Calculated properties

Crystal & Space group & Case & expt. & Theory & Remark & Cell volume per atom [Å3/atom] \\
\hline
Sn₃CGe₂ & No. 156 & - & - & PET-OMat-S (machine-learned potential) & - & 25 \\
Cs₂Pb₂Cl₅Br & No. 65 & - & - & PET-OMat-S (machine-learned potential) & - & 39 \\
Hf₄CN₂ & No. 119 & - & - & PET-OMat-S (machine-learned potential) & - & 14 \\
InGaAl₂O₆ & No. 146 & external pressure of 2.5 GPa & - & WC & - & 10 \\
FeB-type TiSi & Pnma & at 10 GPa & - & PBE & - & 14 \\
rutile NbO2 & P42/mnm & - & NbO2 (I41/a): volume 11.71 Å³/atom (diffraction) & MACE-MPA-0 (machine-learned potential) & - & 12 \\
YSc3Al2N6 & Cm & -1% uniaxial strain along [001] & - & PET-MAD-S 1.6 (machine-learned potential) & - & 11 \\
WPtSe₄ & No. 10 & external pressure of 1 GPa & - & optB88-vdW & - & 22 \\
HfZrSe₃Te & No. 156 & -1% equibiaxial strain in (0001) & - & r2SCAN+D3(BJ) & - & 26 \\
ScCu2InO4 & P-3m1 & - & - & PET-OMAD-S+D3(BJ) (machine-learned potential) & - & 13 \\
indium metal (In) & No. 141 & - & In (I4/mmm): volume 26.02 Å³/atom (diffraction) & PBE & - & 28 \\
NaHgFeF6 & P321 & - & - & PBE+U & - & 15 \\
NiPdRh₄S₈ & No. 216 & external pressure of 6 GPa & - & MACE-MPA-0 (machine-learned potential) & - & 16 \\
CoAg₂Al₃ & No. 156 & [11̄00] axis strained uniaxially by -1% & - & EAM (force field) & doubtful: it relaxed to a cell whose proportions differ from the given one's by over 8% & 16 \\
Zn & P6/mmm & - & Zn (P63/mmc): volume 15.21 Å³/atom (diffraction) & SCAN & - & 14 \\
InGaPAs & No. 156 & external pressure of 3 GPa & - & GFN1-xTB (tight binding) & - & 23 \\
cobalt monoaluminide (CoAl) & No. 198 & - & - & EAM (force field) & - & 14 \\
ordered In₀.₅Al₀.₅N & No. 156 & -2% equibiaxial strain in (0001) & - & PET-OMat-S (machine-learned potential) & - & 13 \\
ordered Sn₀.₅Ge₀.₅ & No. 44 & +2.4% equibiaxial strain in (100) & - & PET-MAD-S 1.6 (machine-learned potential) & - & 30 \\
Zr2SSeTe2 & P3m1 & - & - & PBE+D3(BJ) & - & 26 \\
FeCo₂Mn₂ & No. 139 & - & - & PBE & - & 11 \\
rock-salt SrSe & Fm-3m & - & volume 30.23 Å³/atom (diffraction) & r2SCAN & - & 31 \\
LiCuS & No. 194 & +2% equibiaxial strain in (0001) & - & r2SCAN & - & 15 \\
LaYPt4Ga4 & P4mm & +1% biaxial strain in the (001) plane & - & PET-OMat-S (machine-learned potential) & - & 19 \\